{"formula": "Y3Pd2Al7", "sg": "R-3m, No. 166", "xc": "optB88-vdW", "remark": "doubtful: it includes the strain energy of another functional's geometry", "formation energy [eV/atom]": -0.73}
{"formula": "BaPtGe3", "sg": "I4mm, No. 107", "case": "substitutional Cu impurity at the Pt site, 1 in 5", "xc": "r²SCAN+rVV10", "density of states within about 0.4 eV of the Fermi energy [states/eV per atom]": 0.315}
{"formula": "AgHg2InSe4", "sg": "Ama2", "xc": "DFT (PBEsol)", "formation energy [eV/atom]": -0.28}
{"formula": "InFeIr2O7", "sg": "Imma, No. 74", "xc": "DFT (PBEsol)", "remark": "not the ground state", "average distance from Fe to its 8 nearest neighbors [Å]": 2.253}
{"formula": "W2V2S7Se", "sg": "P3m1", "case": "As substituting for S (site 6 of 7), 1 in 21", "xc": "rVV10", "density of states within about 0.4 eV of the Fermi energy [states/eV per atom]": 0.316, "spin polarization P close to the Fermi level [%]": -6.04, "total spin moment ms of the cell [μB]": 4.354, "maximum atom-resolved spin moment [μB]": 0.776}
{"formula": "NbVCrCo", "sg": "I4/mmm, No. 139", "xc": "PET-OMat-S (machine-learned potential)", "average volume per atom [A^3/atom]": 13.5}
{"formula": "(10-10) Pd2NiSb6 surface", "sg": "P-31m, No. 162", "case": "22.9 Å film", "xc": "BEEF-vdW", "remark": "doubtful: it includes the strain energy of another functional's geometry", "surface formation energy [J/m2]": 0.65}
{"formula": "WNi3Zn2", "sg": "P4/mmm, No. 123", "xc": "r²SCAN-L", "remark": "doubtful: it includes the strain energy of another functional's geometry", "formation energy [eV/atom]": -0.14}
{"formula": "LaCoIr", "sg": "Imma", "xc": "hybrid DFT (HSE06)", "theoretical VBM–CBM gap [eV]": 0.00}
{"formula": "(11-20) KNaGe2As2 surface", "sg": "P3m1, No. 156", "case": "3.8 Å film", "xc": "PBEsol+D3(BJ)", "theoretical minimum direct energy gap [eV]": 0.968}
{"formula": "FeGe2 (iron digermanide)", "sg": "I4/mcm, No. 140", "case": "substitutional Ru impurity at the Fe site, 1 in 8", "xc": "DFT (PBEsol)", "density of states within about 0.4 eV of the Fermi energy [states/eV per atom]": 0.554, "spin polarization P close to the Fermi level [%]": -29.59, "total spin moment ms of the cell [μB]": 7.862, "maximum atom-resolved spin moment [μB]": 1.379}
{"formula": "Sr5Ag3", "sg": "Fmmm, No. 69", "xc": "mBEEF", "density of states within about 0.4 eV of the Fermi energy [states/eV per atom]": 0.684}
{"formula": "Mg5Sc6Al", "sg": "Cmmm, No. 65", "case": "neutral Sc vacancy (next to 2 Al, 6 Mg and 6 Sc), 36-atom cell, from the pure elements", "xc": "hybrid DFT (HSE06)", "remark": "doubtful: it includes the strain energy of another functional's geometry", "E_form [eV]": 1.77}
{"formula": "La2Fe2Al2C", "sg": "C2/m, No. 12", "xc": "vdW-DF3-opt2", "density of states within about 0.4 eV of the Fermi energy [states/eV per atom]": 0.778}
{"formula": "(110) Sc2IrAg surface", "sg": "Fm-3m, No. 225", "case": "9.3 Å film", "xc": "hybrid DFT (HSE06)", "theoretical VBM–CBM gap [eV]": 0.00}
{"formula": "SnSSe", "sg": "P3m1", "observed": "SnSSe (alloy, P-3m1): band gap = 1.59 eV (nanostructure, diffuse reflectance)", "xc": "SCAN0", "theoretical widest gap in the density of states around EF [eV]": 2.086, "theoretical HOMO-LUMO gap [eV]": 2.086}